DFT results

| Compound | Symmetry | Case | Functional | Remark | Result | experimental value |
|---|---|---|---|---|---|---|
| ordered ScTe$_{0.5}$Se$_{1.5}$ | P1 | -4.5% biaxial strain in the (010) plane, other dimensions held | PET-OMat-S (machine-learned potential) | without LO-TO splitting | highest zone-center phonon 298 cm⁻¹ | - |
| atokite (Pd$_{3}$Sn) | - | - | SG4 | - | volume 15.7 Å³ per atom | volume = 15.61 Å³/atom (diffraction) |